Simulation summary

Formula & Symmetry & Case & experiment & Functional & Remark & Result \\
\hline
powellite (calcium molybdate) & - & biaxial ε$_{∥}$ = -0.5%, (001) plane & unstrained CaMoO4 (I41/a): band gap = 4.76 eV (single crystal, optical absorption edge) & HSE06@PBE & - & calculated min. direct gap 5.264 eV \\
TiSi$_{2}$C$_{3}$ & P3m1 & +3% uniaxial deformation along [0001] & - & PET-OMat-S (machine-learned potential) & - & strain energy 11.14 meV/atom; σ (uniaxial, tension positive) 10.51 GPa \\
Al2CS & R3m & +2% uniaxial strain along [11-20] & - & optB86b-vdW & - & lowest zone-center optical phonon frequency (negative if imaginary) 143.0 cm⁻¹ \\
intermetallic TaMo & Cmmm & - & - & PET-OMAD-S (machine-learned potential) & - & K$_{0}$ 218 GPa \\
rock-salt niobium monocarbide & - & biaxial ε$_{∥}$ = +1.6%, (001) plane & - & optB88-vdW & - & lowest zone-center optical phonon frequency (negative if imaginary) 457.4 cm⁻¹ \\
intermetallic FeCo$_{5}$Pd$_{2}$ & P3m1 & - & - & LDA & - & volume per atom 11.3 Å3/atom \\
Ga3P3H2 & - & sheet & - & PBE & - & average electron effective mass 0.14 m0 \\
TaVMoSi$_{6}$ (tantalum vanadium molybdenum silicide) & P2 & biaxial ε$_{∥}$ = +2.4%, (001) plane & - & AM05 & - & near-Fermi-level density of states (DOS, window half-width ≈ 0.2 eV) 0.458 states/eV per atom \\
InBTeF4 & F-43m & - & - & PBE & - & volume per atom 16.3 Å3/atom \\
niobium(V) oxide & P2$_{1}$/m & +1.2% uniaxial deformation along [100] & unstrained Nb2O5 (C2/c): volume = 11.91 Å³/atom (diffraction) & PET-OMAD-S+D3(BJ) (machine-learned potential) & - & volume per atom 11.7 Å3/atom \\
Ag$_{4}$SeTe & Pc & pressure: 1.5 GPa & - & r2SCAN & doubtful: the gap is so narrow that the bands may be crossed or inverted & calculated energy band gap 0.14 eV \\
intermetallic CaPd$_{5}$ & P6/mmm & biaxial ε$_{∥}$ = -1.6%, (0001) plane & - & r2SCAN & - & near-Fermi-level density of states (DOS, window half-width ≈ 0.2 eV) 0.826 states/eV per atom; strain energy 6.456 meV/atom; direction-averaged in-plane stress σ$_{ip}$ (positive for tension) -3.713 GPa \\
NaAu7O4 & C2/m & - & - & SevenNet-l3i5 (machine-learned potential) & - & volume per atom 18.0 Å3/atom \\
Li3CuO3 & P42/mnm & -1.5% biaxial strain in the (001) plane & - & PET-OMat-S+D3(BJ) (machine-learned potential) & - & volume per atom 9.3 Å3/atom \\
BTO & C222$_{1}$ & uniaxial ε_[001] = +1.5%, ε$_{⊥}$ = 0 & BaTiO3 (P4mm): band gap = 3.2 eV (undoped) & PBEsol0 & - & calculated energy band gap 4.44 eV \\
NbSi7C8 & P3m1 & - & - & SevenNet-0 (machine-learned potential) & - & E$_{form}$ -0.23 eV/atom \\